Calculated properties

With SevenNet-0+D3(BJ) (machine-learned potential), we obtain for Sc2GaAlO6 [Cm] a cell volume per atom of 11.1 Å^3/atom.
Calculations on SnGe3 [R3m] (+1% biaxial strain in the (11-20) plane) with PBE+D3(BJ) yield a cell volume per atom of 26.7 Å^3/atom.
Calculations on TiNbSi2 [#166] with GGA-PBEsol (remark: without LO-TO splitting) yield a highest Γ-point phonon frequency of 404 1/cm.
With rigid-ion Morse (force field), we obtain for Sn2GeSiO8 [Cmmm] (+4.5% biaxial strain in the (001) plane) an energy relative to the unstrained structure of 55.35 meV/atom and a half-trace of the in-plane stress tensor (compression negative) of 17.29 GPa.
Calculations on nickel thioindate thiospinel (-2.25% uniaxial strain along [111], other dimensions held) with SevenNet-0 (machine-learned potential) yield an energy relative to the unstrained structure of 4.043 meV/atom and a tension-positive uniaxial stress of -2.755 GPa.
Experimentally, unstrained GaN (P63mc) has a volume of 11.52 Å³/atom (diffraction). Calculations on wurtzite GaN [P63mc] (+2% biaxial strain in the (0001) plane) with Tersoff (force field) yield a cell volume per atom of 11.7 Å^3/atom.
Calculations on RuNi [#123] (+4.5% shear strain between [001] and [100]) with PET-OMAD-S (machine-learned potential) yield a lowest optical-branch frequency at the BZ center (negative for an imaginary mode) of 178.5 1/cm.
As measured, unstrained LiC (Immm) has a volume of 11.99 Å³/atom (diffraction). With PET-MAD-S 1.6 (machine-learned potential), we obtain for LiC [Immm] (-1.5% uniaxial strain along [001]) a cell volume per atom of 11.6 Å^3/atom.
Calculations on ordered Sn0.5Ge0.5N [#46] (+1% biaxial strain in the (001) plane) with GGA-PBEsol yield a hole effective mass (harmonic mean over directions) of 0.565 m_e, an energy relative to the unstrained structure of 1.666 meV/atom and a half-trace of the in-plane stress tensor (compression negative) of 2.301 GPa.
With DFT-LDA, we obtain for ordered Ga0.5Al0.5N [#156] a calculated band-gap energy of 3.08 eV.
Calculations on W3O5Se4 [#38] (at 1 GPa) with rev-vdW-DF2 yield a lattice parameter a of 3.732 Å, a cell length b of 7.557 Å, a lattice constant c of 18.46 Å, a mass per unit volume of 6.042 g/cc, a ⟨d_NN⟩ of 2.027 Å and a smallest first-neighbour distance of tungsten of 1.743 Å.
With PET-OMat-S (machine-learned potential), we obtain for NbSi5C6 [#156] a cell volume per atom of 11.1 Å^3/atom.
With AM05, we obtain for ordered KCl0.5Br0.5 [#166] (+1% biaxial strain in the (0001) plane) an energy relative to the unstrained structure of 0.506 meV/atom and a half-trace of the in-plane stress tensor (compression negative) of 0.230 GPa.
Calculations on GdZnPO [R-3m] with MS2 yield a maximum local spin moment of 6.819 Bohr magnetons.
With GGA-PBEsol, we obtain for ordered Mg0.4Zn0.6S [#160] (+1.5% biaxial strain in the (0001) plane) a CBM effective mass of 0.19 m_e.
With GGA-PBE, we obtain for B1 silver monochloride (+3% shear strain between [001] and [110]) (remark: doubtful) a hole effective mass (harmonic mean over directions) of 0.732 m_e.
With r²SCAN, we obtain for an atomically thin sheet of NbOS a density of states N(E) averaged over approximately E_F ± 0.2 eV of 1.191 states/eV per atom.
Calculations on ordered InP0.75Sb0.25 [#160] with PET-OMAD-S (machine-learned potential) yield an elastic stiffness coefficient c44 of 17.17 GPa, a Poisson's ratio (Hill) of 0.323, a theoretical Vickers hardness (H_v, empirical model) of 3.390 GPa, a v_L (polycrystal) of 4.104 km s⁻¹, a polycrystalline transverse sound velocity of 2.099 km s⁻¹ and a Θ_D (elastic) of 232.1 K.
Calculations on BaSr2O3 [#164] (-2% uniaxial strain along [0001]) with GGA-PBEsol yield an energy relative to the unstrained structure of 2.820 meV/atom and a tension-positive uniaxial stress of -2.333 GPa.
With GW (G₀W₀@PBEsol), we obtain for ZrHfO4 [P-4m2] a calculated band-gap energy of 6.00 eV.
As measured, HfO2 (Fm-3m) has a volume of 11.15 Å³/atom (diffraction). Calculations on cubic hafnium(IV) oxide with GGA-PBE yield a cell volume per atom of 10.9 Å^3/atom.
With CHGNet 0.3.0 (machine-learned potential), we obtain for GaAl3As4 [Amm2] (+3% uniaxial strain along [100]) a cell volume per atom of 23.7 Å^3/atom.
In the lab, unstrained MnCr2S4 (spinel, Fd-3m) shows a saturation moment per atom of 0.181 μB (4.2 K, at 10 kOe). With GGA-PBEsol, we obtain for manganese thiochromite [#12] (-1.2% uniaxial strain along [010]) a magnetic moment of 0.17 μ_B/atom.
With GGA-PBE, we obtain for RuCu3 [#187] (on the lattice of NiCu3) a calculated band-gap energy of 0.00 eV.